Formula  Symmetry  System  Theory  Remark  Result  experimental value
MgHfO$_{3}$  Cmce, no. 64  -  DFT (PBEsol)  -  CBM effective mass 0.56 m_e  -
Pd4GeSi3  Pm  -2% biaxial strain in the (010) plane  SevenNet-l3i5 (machine-learned potential)  -  V/N 15 Å³/atom  -
Al$_{2}$Se$_{3}$  P$\bar{3}$m1, no. 164  -  PET-OMat-S+D3(BJ) (machine-learned potential)  -  V/N 21 Å³/atom  Al2Se3 (Cc): volume 24.63 Å³/atom (diffraction)
NiPd  R-3m  -  PET-OMat-S (machine-learned potential)  -  ΔE$_{f}$ 0.1 eV per atom  -
Ni$_{3}$Ag$_{2}$Cu$_{3}$Pd$_{4}$  P3m1, no. 156  -  vdW-DF-C09  -  net spin moment 0.2 μ_B/atom  -
EuRhSi  Pnma, no. 62  -  PBE+U  -  ΔE$_{f}$ -0.7 eV per atom  -
rock-salt HgTe  Fm$\bar{3}$m, no. 225  -  DFT-LDA  -  transverse sound velocity v$_{t}$ of the polycrystalline aggregate 1.548 km s⁻¹; elastic Debye temperature θ$_{D}$ 174.1 K  HgTe (zincblende, F-43m): Debye temperature 148 K (calorimetric, low-temperature limit)
Zr$_{3}$O  P6$_{3}$22, no. 182  biaxially strained by +1% in the (10$\bar{1}$0) plane  DFT (PBEsol)  -  ΔE vs. the undeformed cell 2.188 meV/atom; mean in-plane stress σ$_{∥}$ (positive = tensile) 2.163 GPa  -
Ca$_{2}$OF$_{2}$  Cmmm, no. 65  -  DFT-LDA  -  theoretical band gap 2.8 eV  -
Zn$_{2}$PbSn  Pm, no. 6  +2% equibiaxial strain in (001), other strain components zero  MACE-MPA-0 (machine-learned potential)  doubtful  ΔE vs. the undeformed cell 4.781 meV/atom; mean in-plane stress σ$_{∥}$ (positive = tensile) 1.570 GPa  -
antiperovskite Sr$_{3}$PbO  -  -  HSE06 hybrid DFT  doubtful: the gap is so narrow that the bands may be crossed or inverted  theoretical band gap 0.1 eV  -
ordered Si$_{0.125}$Ge$_{0.875}$  P$\bar{4}$3m, no. 215  -  MACE-MPA-0 (machine-learned potential)  -  minimum optical phonon frequency ω$_{min}$ at the Γ point (imaginary modes negative) 81.07 cm⁻¹  -
In$_{4}$Ga$_{3}$AlN$_{8}$  P$\bar{4}$, no. 81  -  MACE-MPA-0 (machine-learned potential)  -  minimum optical phonon frequency ω$_{min}$ at the Γ point (imaginary modes negative) 95.32 cm⁻¹  -
NiSi2  Fm-3m  -2% uniaxial strain along [001]  DFT (PBEsol)  -  D$_{calc}$ 4.896 g cm⁻³; mean nearest-neighbour distance 2.331 Å; minimum distance from Si to its nearest neighbors 2.331 Å; largest Si–ligand distance in the first coordination shell 2.331 Å; average transverse strain 0.821 %  unstrained NiSi2 (cubic, Fm-3m): density 4.83 g/cm³ (298 K)
Sc$_{4}$RuZnGa$_{2}$  R$\bar{3}$m, no. 166  ε = -2.25% along [0001], all other strain components zero  DFT (PBEsol)  -  electronic density of states near the Fermi level (within about 0.2 eV) 0.476 states/eV per atom; ΔE vs. the undeformed cell 6.663 meV/atom; uniaxial stress (+ tensile, − compressive) -5.367 GPa  -
Ag$_{6}$Cl$_{5}$I  Cmmm, no. 65  -  DFT (PBEsol)  -  a-axis lattice constant 5.603 Å; b-axis lattice constant 16.45 Å; c-axis lattice parameter 5.587 Å; D$_{calc}$ 6.136 g cm⁻³; mean nearest-neighbour distance 2.682 Å  -